Task: estimate the DFT-PBEsol result for a neutral Sn vacancy defect (site 1 of 4) in Sn2SiGe3 (P3m1) (supercell size: 36 atoms).
Answer: mean outward displacement of first-shell atoms from the defect site -0.608 angstrom and maximum change in position of a host atom 0.612 angstrom

Measurements on ZnS (F-43m) find a Poisson's ratio of 0.32 (polycrystal, 298 K, multispectral grade, vapor deposited), a longitudinal speed of sound of 5.38 km/s (sphalerite, isotropic polycrystal average), a transverse speed of sound of 2.56 km/s (sphalerite, mean value for mineral) and a Debye temperature of 339 K (calorimetric, low-temperature heat capacity).
Q: What does BLYP give for zinc-blende ZnS (F-43m)?
A: The Hill-averaged Poisson ratio is 0.276, the polycrystalline longitudinal sound velocity is 4.643 km s⁻¹, the polycrystalline transverse sound velocity is 2.583 km s⁻¹ and the θ_D from the mean sound velocity is 307.5 K.

Q: What does DFT-PBEsol give for ZnCoTe2 (P-3m1)?
A: The electronic density of states near the Fermi level (within about 0.2 eV) is 0.688 states/eV per atom, the average electron speed at the Fermi level is 4.469 10⁵ m/s, the shear modulus (VRH average) is 31.36 GPa, the VRH Young's modulus is 84.24 GPa, the single-crystal elastic constant C11 is 135.0 GPa and the single-crystal elastic constant C12 is 71.25 GPa.

Task: estimate the r²SCAN+rVV10 result for Pb-site As in PbSn3In4 (I-42m) (substituted fraction x = 1/4) (remark: doubtful: it includes the strain energy of another functional's geometry).
Answer: substitution energy -0.29 eV

Task: estimate the DFT-PBEsol result for Al-site Be (next to 2 Al, 3 As and 3 P) in Al4In2PAs5 (P3m1) (substituted fraction x = 1/12).
Answer: a-axis length 3.783 angstrom, c-axis length 18.48 angstrom, average of the 8 shortest interatomic distances from the doping site 2.579 angstrom and atomic volume change ΔΩ/Ω_0 -1.093 %

Q: What does RPBE give for the (010) surface of rhodium silicide (P21/c) (film thickness 9.2 Å)?
A: The electronic density of states near the Fermi level (within about 0.4 eV) is 0.333 states/eV per atom.

Task: estimate the DFT-PBE result for a neutral W-on-Al antisite (site 4 of 5) in WMoAl10 (P312) (36-atom cell, from the pure elements).
Answer: ΔE_f 0.97 eV

Task: estimate the DFT-PBEsol result for the (001) surface of manganese disulfide (Fd-3m) (film thickness 7.0 Å).
Answer: workfunction 5.45 eV

Task: estimate the EAM (force field) result for Ni8PdPtCo2 (Pm).
Answer: θ_D from the mean sound velocity 370.8 K

Q: What does DFT-PBEsol give for the (10-10) surface of cobalt aluminide (R-3m) (film thickness 6.2 Å)?
A: The surface energy is 1.71 J m-2.

As measured, bulk NaNO2 (Imm2) has an optical gap of 3.14 eV (293 K).
Task: estimate the PBEsol+D3(BJ) result for the (010) surface of ferroelectric sodium nitrite (film thickness 13.5 Å).
Answer: calculated VBM–CBM gap 1.88 eV

When Ga2O3 (C2/m) is measured, the formation enthalpy is -1089.1 kJ/mol (β, monoclinic).
Task: estimate the SevenNet-l3i5+D3(BJ) (machine-learned potential) result for beta-Ga2O3 (C2/m).
Answer: formation energy -1.92 eV atom⁻¹

Q: What does optB88-vdW give for a sheet of ReSSe (P-3m1) (1 layer)?
A: The electronic density of states near the Fermi level (within about 0.2 eV) is 0.607 states/eV per atom.

Q: What does DFT-PBEsol give for ordered Al0.75In0.25N (C2/m)?
A: The formation energy is -1.03 eV atom⁻¹.

In the lab, ZnTe (P63mc) shows a band gap of 2.3 eV (nanostructure, micro-photoluminescence of single nanowires at room temperature).
Q: What does RPBE+D3 give for the (10-10) surface of hexagonal zinc telluride (P63mc) (film thickness 3.8 Å)?
A: The calculated minimum vertical band gap is 2.178 eV.

Q: What does DFT-PBEsol give for the (11-20) surface of ordered PbS0.5Te0.5 (P3m1) (film thickness 4.3 Å)?
A: The surface energy is 0.24 J m-2.